Computed values

Within DD-RSH-CAM, Pb$_{2}$HfCaO$_{6}$ in F$\bar{4}$3m is found to have an absorption edge at α = 10 μm⁻¹ of 5.949 eV, an optical reflectance for 589 nm light of 12.53 %, a 589 nm refractive index of 2.096, an Im(ñ) at 589 nm of 0.000, a 193 nm refractive index of 3.422 and an Im(ñ) at 193 nm of 1.082.

Ga$_{2}$AlAg$_{3}$S$_{6}$ in P31c (uniaxially strained by +0.8% along [11$\bar{2}$0]) was studied in r2SCAN meta-GGA (remark: doubtful), where its orientationally averaged effective hole mass (harmonic average) equals 0.619 m₀.

MoZrS$_{2}$Te$_{2}$ in P3m1 was studied in SCAN, where its electronic density of states near the Fermi level (within about 0.2 eV) equals 0.287 states/eV per atom.

Within DFT (PBEsol), SnPbO$_{3}$ in R$\bar{3}$ (+4.5% strain along [1$\bar{1}$00], no Poisson relaxation) is found to have an energy relative to the unstrained structure of 14.32 meV per atom and a σ (uniaxial, tension positive) of 6.370 GPa.

When Co (cubic close-packed (fcc), nanocrystalline, Fm-3m) is measured, the ordered moment is 1.8 μB (film, 21.6 nm, for Co, 300 K, SQUID magnetometry). Co in Fm-3m (-2% uniaxial strain along [001]) was studied in WC, where its electronic density of states near the Fermi level (within about 0.2 eV) equals 1.138 states/eV per atom, its mean magnitude of the group velocity on the Fermi surface equals 3.749 10⁵ m/s, its spin polarisation near the Fermi level equals -73.41 % and its maximum local spin moment equals 1.680 μB.

Rb2CaBr2I2 in I4/mmm was studied in r2SCAN meta-GGA, where its formation energy from the elements equals -2.11 eV atom⁻¹.

Within SevenNet-l3i5 (machine-learned potential), Zn$_{4}$Hg$_{3}$Te$_{7}$ in Cm is found to have an arithmetic mean of the Voigt and Reuss shear moduli of 15.62 GPa, an E$_{Hill}$ of 41.39 GPa, an isotropic Poisson ratio (VRH) of 0.325, an isotropic aggregate V$_{P}$ of 3.064 km s⁻¹, a transverse wave speed c$_{T}$ in a polycrystalline solid of 1.561 km s⁻¹ and a θ$_{D}$ from elastic constants of 163.2 K.

Within r2SCAN meta-GGA, Co$_{2}$Pt$_{3}$Mn in Pmm2 is found to have an electronic density of states near the Fermi level (within about 0.2 eV) of 0.543 states/eV per atom, a spin polarisation near the Fermi level of -49.76 % and a maximum local spin moment of 3.845 μB.

Within DFT (PBEsol), Li$_{10}$SiP$_{2}$Se$_{12}$ in P4$_{2}$mc (uniaxially strained by +0.5% along [100]) (remark: doubtful) is found to have an orientationally averaged effective hole mass (harmonic average) of 1.726 m₀.

Within r2SCAN meta-GGA, a two-dimensional crystal of AmOBr (ε$_{biax}$ = +0.75% in plane) (remark: doubtful) is found to have an electronic density of states near the Fermi level (within about 0.2 eV) of 0.478 states/eV per atom and a spin polarisation near the Fermi level of 100 %.

Ga$_{3}$Ir$_{2}$Mg$_{2}$ in C2/m (-2.4% equibiaxial strain in (001)) was studied in DFT-LDA, where its calculated band gap E$_{g}$ equals 0.00 eV.

GaY$_{3}$Se$_{4}$S$_{2}$ in P1 (+3.6% equibiaxial strain in (001)) was studied in HSE06 hybrid DFT, where its calculated lowest direct band-gap energy E$_{dir}$ equals 2.571 eV.